* triclinic Ba2Sr2Ge2AsSe7 (space group P1, #1), distant dopant pair: HSE06 hybrid DFT computed widest DOS gap near the Fermi level E_F 0.874 eV, computed highest occupied to lowest unoccupied eigenvalue gap 0.874 eV
* orthorhombic plumbic oxide (001) surface (space group Pnma, #62), 14.1 Å thick film: DFT-LDA (remark: doubtful: the cells may differ in a second way, such as a distortion that only some of them made, so their differences needn't come from the stated change) valence band maximum below the vacuum level 8.2 eV
* hexagonal PdNi5 (10-10) surface (space group P-62m, #189), 15.1 Å thick film: DFT (PBEsol) work function 4.7 eV
* Ir2CoAl (space group P3m1), (11-20) surface, 8.1 Å film: HSE06 hybrid DFT net magnetization 0.5 μ_B/atom
* trigonal HfNiCuIn (space group P-3m1, #164), scandium substitutional on hafnium, 1 of 8 replaced: DFT (PBEsol) density of electronic states g(E) within roughly 0.4 eV on either side of the Fermi level 0.531 states/eV per atom
* monoclinic Cd5ZnS6 (space group Pm, #6), neutral cadmium interstitial, 24-atom host supercell: DFT-LDA computed highest occupied to lowest unoccupied eigenvalue gap 0.000 eV
* monoclinic ordered Mg0.5Zn0.25Cd0.25S (space group Cm, #8): PET-OMat-S (machine-learned potential) volume 23 Å^3/atom
* tetragonal Sr4Zn (space group I4/m, #87): WC (remark: doubtful: it includes the strain energy of another functional's geometry) formation energy from the elements 0.1 eV/atom
* tetragonal WPt12Al3 (space group P4/mmm, #123), lead substitutional on aluminum (site 1 of 2), 1 of 6 replaced: r2SCAN meta-GGA ΔE_sub 2.8 eV
* hexagonal LaCmCl6 (space group P-6, #174): BLYP+U net magnetization 0.9 μ_B/atom
* monoclinic ordered Sc1.5Al1.5NO3 (space group C2/m, #12), neutral scandium vacancy defect (6-fold site), 28-atom host supercell, chemical potentials taken from the elemental phases: PET-OMat-S (machine-learned potential) defect formation energy 9.4 eV
* tetragonal Rh2WO6 (001) surface (space group P4_2/mnm, #136), 4.5 Å thick film: DFT (PBEsol) specific surface energy 2.1 J/m²
* trigonal dimagnesium silicate (space group P-3m1, #164), nickel substitutional on silicon, 1 of 6 replaced: RS-DDH (remark: doubtful) computed widest DOS gap near the Fermi level E_F 3.495 eV; vs experimental value: undoped Mg2SiO4 (forsterite, Pnma): optical gap 7.5 eV (single crystal, onset of absorption, possibly excitonic, band gap may be higher, optical transmission)
* monoclinic MoGaO3 (space group C2/c, #15): DFT (PBEsol) (remark: not the ground state) isotropic shear modulus μ (Hill approximation) 38.94 GPa, aggregate Young's modulus Y (VRH) 107.8 GPa, max. atomic spin moment m_s 1.861 Bohr magnetons, Hill-averaged Poisson ratio 0.384, longitudinal wave speed c_L in a polycrystal 6.120 km/s, transverse wave speed c_T in a polycrystalline solid 2.652 km/s
* cubic Ta3Al2C (001) surface (space group P4_132, #213), 8.8 Å thick film: r2SCAN+SOC work function 4.1 eV
* BaInTaO5, film, in (110) orientation,, thickness ≈ 11 Å, indices referred to the ordered cell, Ca substituted for the outermost Ba: HISS computed band gap 5.0 eV
* monoclinic Cs2Pb2STe2 (space group C2/m, #12), neutral lead-on-sulfur antisite, 28-atom host supercell: r2SCAN meta-GGA computed widest DOS gap near the Fermi level E_F 0.544 eV, computed highest occupied to lowest unoccupied eigenvalue gap 0.544 eV
* YRhPdIn (space group F-43m), neutral In-on-Rh antisite, 32-atom cell: DFT (PBEsol) density of electronic states g(E) within roughly 0.4 eV on either side of the Fermi level 0.555 states/eV per atom
* Ga2Te5 (space group Cmc21): HSE12s computed minimum direct energy gap 1.393 eV; vs experimental value: Ga2Te5 (I4/m): smallest direct gap 1.36 eV (film, optical absorption corrected for scattering)
* tetragonal CoNi2Zn (110) surface (space group P4/mmm, #123), 3.6 Å thick film: PBEsol+DMFT largest long-lived d-shell local moment in the paramagnetic state 1.682 Bohr magnetons, highest instantaneous on-site magnetic moment of the d electrons 1.877 Bohr magnetons
* tetragonal V5B2C (space group I4/mcm, #140), neutral boron interstitial, 32-atom host supercell: r2SCAN meta-GGA max. displacement of host atoms 0.881 Å
* tetragonal LaRhSb2 (101) surface (space group P4/nmm, #129), 12.0 Å thick film: rev-vdW-DF2 density of electronic states g(E) within roughly 0.2 eV on either side of the Fermi level 0.588 states/eV per atom
* TiV6Mo5 (space group Cmmm): DFT (PBEsol) volume 14 Å^3/atom
* CrNi2 (space group I4/mmm), (001) surface, 21.3 Å film: HSE06 hybrid DFT density of electronic states g(E) within roughly 0.2 eV on either side of the Fermi level 0.747 states/eV per atom
* orthorhombic ordered Cs0.5Rb0.5S (space group Imm2, #44): TM computed widest DOS gap near the Fermi level E_F 1.742 eV, computed highest occupied to lowest unoccupied eigenvalue gap 1.742 eV
* monoclinic FrCuAs (010) surface (space group C2/m, #12), 4.1 Å thick film: r2SCAN meta-GGA work function 2.8 eV
* trigonal TaVN (space group P3m1, #156): r2SCAN meta-GGA density of electronic states g(E) within roughly 0.2 eV on either side of the Fermi level 0.490 states/eV per atom, mean carrier speed at the Fermi energy 4.711 10⁵ m/s
* trigonal LuAuAl (space group P31m, #157), neutral aluminum interstitial, 27-atom host supercell: r2SCAN meta-GGA max. displacement of host atoms 0.774 Å
* monoclinic BaCO3 (space group P21/m), neutral Cu interstitial, 40-atom cell, from the pure elements: DFT (PBEsol) defect formation energy 4.3 eV
* hexagonal WNi7 (space group P-6m2, #187), neutral nickel vacancy defect (site 3 of 3), 24-atom supercell, W-rich conditions: PET-OMAD-S (machine-learned potential) defect formation energy 1.8 eV
* gadolinium orthoaluminate perovskite: HSE06 hybrid DFT computed band gap 6.8 eV; vs experimental value: optical gap 7.08 eV (host exciton energy)
* B1 scandium monoselenide (110) surface, 3.8 Å thick film: HSE06 hybrid DFT (remark: doubtful: it includes the strain energy of another functional's geometry) specific surface energy 0.8 J/m²